DFT results

With SevenNet-0 (machine-learned potential), we obtain for Hf5P5O2 in C2/m (remark: doubtful: it relaxed to a cell whose proportions differ from the given one's by over 8%; without LO-TO splitting) a highest zone-center phonon frequency of 414 cm-1. Calculations on AgInTe2 in R3m with DFT-LDA (remark: doubtful: it includes the strain energy of another functional's geometry) yield a formation energy of -0.02 eV/atom. Experiment gives AgInTe2 (I-42d) a formation enthalpy of -115 kJ/mol (at 298 K, by electromotive force measurements). Calculations on TlRbAu2O4 in Amm2 with DFT (PBEsol) yield a volume of 20.4 Å³/atom. With PBE+D3(BJ), we obtain for NbMoS2Se2 in P3m1 a volume of 19.2 Å³/atom. With BLYP, we obtain for alpha-Si3N4 a mean electron effective mass of 0.70 m_e. Experimentally, Si3N4 (amorphous) has an electron mass of 0.5 m_e (film, approximate value). Calculations on KZnAs in P63/mmc with MACE-MPA-0 (machine-learned potential) yield a formation energy of -0.47 eV/atom. Calculations on Sr2ZrNbO6 in I4/m (ε_biax = +2.4% in the (100) plane) with DFT (PBE) yield a volume of 14.2 Å³/atom. Calculations on BAlSb2 in R3m (ε_biax = +1% in the (0001) plane) with r2SCAN meta-GGA yield a volume of 24.1 Å³/atom. With DFT-LDA, we obtain for LiCaBr3 in Pm-3m a hole mass (harmonic mean over directions) of 1.386 m_e. Calculations on HfSnS4 in P-4m2 with DFT (PBE) yield a lattice constant a of 4.367 Å, a lattice constant c of 6.880 Å, a density of 5.385 g/cm³ and a mean distance to the nearest neighbour of 2.515 Å. Calculations on BaMn2Bi2 in I4/mmm with revTPSS yield a largest spin moment on one atom of 3.857 μB. Measurements on BaMn2Bi2 (I4/mmm) find an ordered moment of 3.83 μB (for Mn, at 4 K, by neutron diffraction, on a single crystal). Calculations on cubic LaAlO3 in Pm-3m (ε_biax = +2% in the (111) plane) with PET-OMat-S (machine-learned potential) (remark: without LO-TO splitting) yield a highest zone-center phonon frequency of 615 cm-1. With r2SCAN meta-GGA, we obtain for D03 TaW3 a density of states within about 0.2 eV of the Fermi level of 0.378 states/eV per atom and a mean Fermi velocity of 7.868 10⁵ m/s. With DFT (PBE), we obtain for Hf4ZrC2N3 in Imm2 a density of states within about 0.2 eV of the Fermi level of 0.243 states/eV per atom. Calculations on ordered AlP0.5As0.5 in P3m1 with DFT-LDA yield a volume of 21.2 Å³/atom. Calculations on MgCd2CuO4 in P3m1 with r2SCAN meta-GGA yield a net magnetic moment of 0.12 μB/atom.